First-principles data

MgMoIr2 (P4/mmm) by DFT-r2SCAN (remark: without LO-TO splitting) -> ω_max(Γ) 314 cm-1
Pt8NiPd intermetallic (P4/m, #83) by CHGNet 0.3.0 (machine-learned potential) (remark: without LO-TO splitting) -> ω_max(Γ) 153 cm-1
In4PAsSb2 (R3m, #160) by PET-OMAD-S (machine-learned potential) (remark: without LO-TO splitting) -> ω_max(Γ) 297 cm-1
rubidium beryllium phosphide (RbBeP) (P-6m2, #187), on the lattice of RbBeAs by DFT-HSE06 (remark: without LO-TO splitting) -> ω_max(Γ) 506 cm-1
SrMgAg2In2 intermetallic (P-3m1, #164) by PET-MAD-S 1.6 (machine-learned potential) (remark: without LO-TO splitting) -> ω_max(Γ) 175 cm-1
cobalt telluride (CoTe5) (P2/m, #10), at 1 GPa by DFT-PBEsol (remark: without LO-TO splitting) -> ω_max(Γ) 241 cm-1
lead germanide (Pb3Ge5) (Amm2, #38), on the lattice of Sn3Ge5 by PET-OMat-S (machine-learned potential) (remark: without LO-TO splitting) -> ω_max(Γ) 244 cm-1
Ta2CrFe intermetallic (Fm-3m, #225), +3% biaxial strain in the (001) plane, other dimensions held by DFT-PBEsol (remark: without LO-TO splitting) -> ω_max(Γ) 279 cm-1
In2Al2NP3 (Amm2, #38), -1.5% biaxial strain in the (001) plane by MACE-MPA-0+D3(BJ) (machine-learned potential) (remark: without LO-TO splitting) -> ω_max(Γ) 582 cm-1
LiPt2Au9 (P-3m1) by DFT-HSE06 (remark: without LO-TO splitting) -> ω_max(Γ) 274 cm-1
lutetium scandium niobium oxide (LuScNb2O8) (Cm, #8) by MACE-MPA-0 (machine-learned potential) (remark: without LO-TO splitting) -> ω_max(Γ) 859 cm-1
rubidium sodium lithium antimonide (RbNaLiSb) (R3m, #160) by PET-OMat-S (machine-learned potential) (remark: without LO-TO splitting) -> ω_max(Γ) 279 cm-1
molybdenum sulfide (MoS2) (P4_2/mnm, #136) by DFT-PBEsol (remark: without LO-TO splitting) -> ω_max(Γ) 475 cm-1; vs experiment: MoS2 (P63/mmc): highest zone-centre phonon 470 cm⁻¹ (300 K, infrared reflectivity)
Cd5SeTe4 (I-4m2) by DFT-PBEsol (remark: without LO-TO splitting) -> ω_max(Γ) 170 cm-1
Ba3SrAu2O4Br2 (Cm, #8) by SevenNet-l3i5 (machine-learned potential) (remark: without LO-TO splitting) -> ω_max(Γ) 534 cm-1
Ag2MgGeS2Te2 (Fmm2, #42) by DFT-r2SCAN (remark: without LO-TO splitting) -> ω_max(Γ) 320 cm-1
Pd7Ga intermetallic (Fm-3m, #225), on the lattice of Pd7Sn by MACE-MPA-0 (machine-learned potential) (remark: without LO-TO splitting) -> ω_max(Γ) 198 cm-1
lithium yttrium sulfide (LiYS2) (I4_1/amd, #141), +1.6% biaxial strain in the (001) plane, other dimensions held by DFT-r2SCAN (remark: without LO-TO splitting) -> ω_max(Γ) 269 cm-1
WTi4 intermetallic (C2/m, #12) by HSE03 (remark: without LO-TO splitting) -> ω_max(Γ) 244 cm-1
Ta3In intermetallic (P4/mmm, #123), +2.4% biaxial strain in the (100) plane by DFT-PBEsol (remark: without LO-TO splitting) -> ω_max(Γ) 178 cm-1
Zn2SnGeP4 (I-4, #82) by DFT-r2SCAN (remark: without LO-TO splitting) -> ω_max(Γ) 375 cm-1
V2Sn intermetallic (I4/mmm, #139), at 3 GPa by DFT-r2SCAN (remark: without LO-TO splitting) -> ω_max(Γ) 270 cm-1
Sn3SiGe4 (Cm, #8) by GFN1-xTB (tight binding) (remark: without LO-TO splitting) -> ω_max(Γ) 304 cm-1
CS2 (R-3c, #167) by rVV10 (remark: without LO-TO splitting) -> ω_max(Γ) 1518 cm-1; vs experiment: CS2 (Cmce): highest zone-centre phonon 1530 cm⁻¹ (ATR infrared)
ZnCd4SSe4 (Imm2) by MACE-MPA-0 (machine-learned potential) (remark: without LO-TO splitting) -> ω_max(Γ) 256 cm-1
InGaBi2 intermetallic (Pmm2, #25) by PET-MAD-S 1.6 (machine-learned potential) (remark: without LO-TO splitting) -> ω_max(Γ) 126 cm-1
BaYbB2O6 (R-3) by DFT-PBEsol (remark: doubtful: differences from other cells or methods may come from unequal k-meshes, smearings or other settings; without LO-TO splitting) -> ω_max(Γ) 1225 cm-1
tantalum indium carbide (Ta2InC) (R3m, #160) by PET-OMAD-S (machine-learned potential) (remark: without LO-TO splitting) -> ω_max(Γ) 670 cm-1
magnesium zirconium nitride (MgZrN2) (R-3m, #166) by DFT-r2SCAN (remark: without LO-TO splitting) -> ω_max(Γ) 642 cm-1
TiHfNi intermetallic (Fmmm, #69) by DFT-PBEsol (remark: without LO-TO splitting) -> ω_max(Γ) 263 cm-1
Si5C (P3m1, #156) by DFT-PBEsol (remark: without LO-TO splitting) -> ω_max(Γ) 720 cm-1
TaPd (P4/nmm), -1.5% biaxial strain in the (001) plane by DFT-PBEsol (remark: without LO-TO splitting) -> ω_max(Γ) 203 cm-1